At the LDA level, HfTaN [#156] (lattice fixed to that of HfZrN) shows a density of states within about 0.2 eV of the Fermi level of 0.265 states/eV per atom and a mean Fermi velocity of 3.982 10⁵ m/s. According to r2SCAN, NaBC [P63/mmc] has a volume of 9.5 Å³/atom. At the GW (G₀W₀@r2SCAN) level, SrSnTe2 [R-3m] shows a computed smallest direct gap of 1.792 eV. At the DD-RSH-CAM level, NaCaLaBr6 [P3] (on the lattice of NaSrLaBr6) shows a computed band gap of 6.29 eV. According to r2SCAN, Ti2V2GeSi [P4mm] has a lattice constant a of 3.548 Å, a lattice constant c of 6.987 Å, a density of 5.633 g/cm³ and a mean distance to the nearest neighbour of 2.554 Å. According to PBEsol, ordered In0.5Al0.5N [#156] (+1.5% [0001] uniaxial strain) (remark: without LO-TO splitting) has a top optical phonon of 692 cm-1. According to HISS, MgBeHg2S4 [#121] has a computed smallest direct gap of 2.593 eV, a hole mass (harmonic mean over directions) of 0.423 m_e, a shear modulus (Hill average) of 27.29 GPa, a Young's modulus (Hill average) of 72.73 GPa, an elastic constant C11 of 99.08 GPa and an elastic constant C12 of 60.46 GPa. At the PET-OMat-S (machine-learned potential) level, HfRuRhGa [#216] (under biaxial strain of +4.5% in the (001) plane) shows a lowest optical phonon at the zone centre (negative if imaginary) of 134.9 cm⁻¹. According to PBEsol, YOs2Al2B [#123] has a lowest optical phonon at the zone centre (negative if imaginary) of 59.04 cm⁻¹. According to B1WC, ordered KI1.5Br0.5 [#12] has a computed band gap of 2.94 eV. According to HSE06, ordered Cs0.5Rb0.5HBr2 [#97] has a mean electron mass of 0.37 m_e. According to evGW0@r2SCAN, ZnTe (zinc telluride) [#186] (at 2 GPa) has a computed smallest direct gap of 2.761 eV. Experiment gives ZnTe (F-43m) at ambient pressure a band gap of 2.26 eV (298 K). According to rMGGAC, CuAl2-type iron digermanide has a net moment of 0.60 μB/atom. According to LDA, wurtzite InN [P63mc] (+4.5% shear strain between [1-100] and [0001]) (remark: without LO-TO splitting) has a top optical phonon of 578 cm-1. When InN (F-43m) is measured, the highest zone-centre phonon is 457 cm⁻¹ (film, Raman scattering). According to PET-OMAD-S (machine-learned potential), Ti3Nb3C4Si2 [#156] has a volume of 12.3 Å³/atom. According to PBEsol, CaScB4 [P6/mmm] has a density of states within about 0.2 eV of the Fermi level of 0.223 states/eV per atom, a shear modulus (Hill average) of 152.2 GPa, a Young's modulus (Hill average) of 346.3 GPa, an elastic constant C11 of 408.8 GPa, an elastic constant C12 of 44.34 GPa and an elastic constant C13 of 51.16 GPa.